First-principles data

- LaAu<sub>2</sub>InGe in P4/nmm: r2SCAN (remark: metallic, and in good metals electrons carry most of the heat) B/G 2.61, compressional wave velocity 3.63 km s⁻¹, shear sound velocity 1.83 km s⁻¹, average elastic wave velocity v<sub>m</sub> 2.05 km s⁻¹, T<sub>Debye</sub> 216 K, minimum lattice contribution to the thermal conductivity 0.51 W m⁻¹ K⁻¹
- C<sub>10</sub>H<sub>8</sub>CdN<sub>6</sub>Se<sub>2</sub> in P2<sub>1</sub>/c: r2SCAN+rVV10 B/G 2.87, compressional wave velocity 2.89 km s⁻¹, shear sound velocity 1.41 km s⁻¹, average elastic wave velocity v<sub>m</sub> 1.58 km s⁻¹, T<sub>Debye</sub> 204 K, minimum lattice contribution to the thermal conductivity 0.59 W m⁻¹ K⁻¹
- EuGa2 in Imma: r2SCAN (remark: metallic, and in good metals electrons carry most of the heat) B/G 1.51, compressional wave velocity 3.76 km s⁻¹, shear sound velocity 2.23 km s⁻¹, average elastic wave velocity v<sub>m</sub> 2.47 km s⁻¹, T<sub>Debye</sub> 262 K, minimum lattice contribution to the thermal conductivity 0.58 W m⁻¹ K⁻¹
- Hf3ZrO8 in P-1: r2SCAN B/G 2.01, compressional wave velocity 6.11 km s⁻¹, shear sound velocity 3.34 km s⁻¹, average elastic wave velocity v<sub>m</sub> 3.72 km s⁻¹, T<sub>Debye</sub> 490 K, minimum lattice contribution to the thermal conductivity 1.4 W m⁻¹ K⁻¹
- Ti<sub>5</sub>Fe<sub>4</sub>Ru in P4/mmm: r2SCAN (remark: metallic, and in good metals electrons carry most of the heat) B/G 1.82, compressional wave velocity 7.13 km s⁻¹, shear sound velocity 4.01 km s⁻¹, average elastic wave velocity v<sub>m</sub> 4.47 km s⁻¹, T<sub>Debye</sub> 565 K, minimum lattice contribution to the thermal conductivity 1.5 W m⁻¹ K⁻¹
- CoPtTeO<sub>6</sub> in P4<sub>2</sub>nm: r2SCAN+U B/G 2.40, compressional wave velocity 6.39 km s⁻¹, shear sound velocity 3.31 km s⁻¹, average elastic wave velocity v<sub>m</sub> 3.70 km s⁻¹, T<sub>Debye</sub> 496 K, minimum lattice contribution to the thermal conductivity 1.5 W m⁻¹ K⁻¹
- VW<sub>2</sub>Al<sub>8</sub> in C2/m: r2SCAN (remark: metallic, and in good metals electrons carry most of the heat) B/G 1.36, compressional wave velocity 6.59 km s⁻¹, shear sound velocity 4.02 km s⁻¹, average elastic wave velocity v<sub>m</sub> 4.44 km s⁻¹, T<sub>Debye</sub> 538 K, minimum lattice contribution to the thermal conductivity 1.4 W m⁻¹ K⁻¹
- Nb<sub>3</sub>GeN in Cmcm: r2SCAN (remark: metallic, and in good metals electrons carry most of the heat) B/G 2.24, compressional wave velocity 6.55 km s⁻¹, shear sound velocity 3.47 km s⁻¹, average elastic wave velocity v<sub>m</sub> 3.88 km s⁻¹, T<sub>Debye</sub> 474 K, minimum lattice contribution to the thermal conductivity 1.3 W m⁻¹ K⁻¹
- BaCu<sub>3</sub>S<sub>3</sub> in Pm-3n: r2SCAN (remark: metallic, and in good metals electrons carry most of the heat) B/G 6.73, compressional wave velocity 4.22 km s⁻¹, shear sound velocity 1.49 km s⁻¹, average elastic wave velocity v<sub>m</sub> 1.69 km s⁻¹, T<sub>Debye</sub> 187 K, minimum lattice contribution to the thermal conductivity 0.56 W m⁻¹ K⁻¹
- half-Heusler ScAuSn in F-43m: r2SCAN B/G 1.97, compressional wave velocity 4.36 km s⁻¹, shear sound velocity 2.40 km s⁻¹, average elastic wave velocity v<sub>m</sub> 2.68 km s⁻¹, T<sub>Debye</sub> 282 K, minimum lattice contribution to the thermal conductivity 0.64 W m⁻¹ K⁻¹ [measured: mean speed of sound = 2.906 km/s (polycrystal)]
- Sc<sub>2</sub>Co<sub>3</sub>Rh in P6<sub>3</sub>/mmc: r2SCAN (remark: metallic, and in good metals electrons carry most of the heat) B/G 2.80, compressional wave velocity 5.52 km s⁻¹, shear sound velocity 2.71 km s⁻¹, average elastic wave velocity v<sub>m</sub> 3.05 km s⁻¹, T<sub>Debye</sub> 373 K, minimum lattice contribution to the thermal conductivity 1.0 W m⁻¹ K⁻¹
- Tm<sub>2</sub>Ni<sub>2</sub>In in Cmmm: r2SCAN (remark: metallic, and in good metals electrons carry most of the heat) B/G 2.13, compressional wave velocity 3.86 km s⁻¹, shear sound velocity 2.08 km s⁻¹, average elastic wave velocity v<sub>m</sub> 2.32 km s⁻¹, T<sub>Debye</sub> 257 K, minimum lattice contribution to the thermal conductivity 0.62 W m⁻¹ K⁻¹
- LaYRhGa in Amm2: r2SCAN (remark: metallic, and in good metals electrons carry most of the heat) B/G 2.86, compressional wave velocity 3.94 km s⁻¹, shear sound velocity 1.93 km s⁻¹, average elastic wave velocity v<sub>m</sub> 2.17 km s⁻¹, T<sub>Debye</sub> 223 K, minimum lattice contribution to the thermal conductivity 0.52 W m⁻¹ K⁻¹
- BiIn4Te3 in I4/mmm: r2SCAN+rVV10 (remark: metallic, and in good metals electrons carry most of the heat) B/G 2.27, compressional wave velocity 3.30 km s⁻¹, shear sound velocity 1.74 km s⁻¹, average elastic wave velocity v<sub>m</sub> 1.95 km s⁻¹, T<sub>Debye</sub> 187 K, minimum lattice contribution to the thermal conductivity 0.39 W m⁻¹ K⁻¹
- Y<sub>6</sub>RuI<sub>10</sub> in P-1: r2SCAN+rVV10 B/G 1.48, compressional wave velocity 2.81 km s⁻¹, shear sound velocity 1.67 km s⁻¹, average elastic wave velocity v<sub>m</sub> 1.85 km s⁻¹, T<sub>Debye</sub> 166 K, minimum lattice contribution to the thermal conductivity 0.31 W m⁻¹ K⁻¹
- FeAl<sub>2</sub>Se<sub>4</sub> in I-4: r2SCAN B/G 2.20, compressional wave velocity 4.02 km s⁻¹, shear sound velocity 2.14 km s⁻¹, average elastic wave velocity v<sub>m</sub> 2.39 km s⁻¹, T<sub>Debye</sub> 245 K, minimum lattice contribution to the thermal conductivity 0.55 W m⁻¹ K⁻¹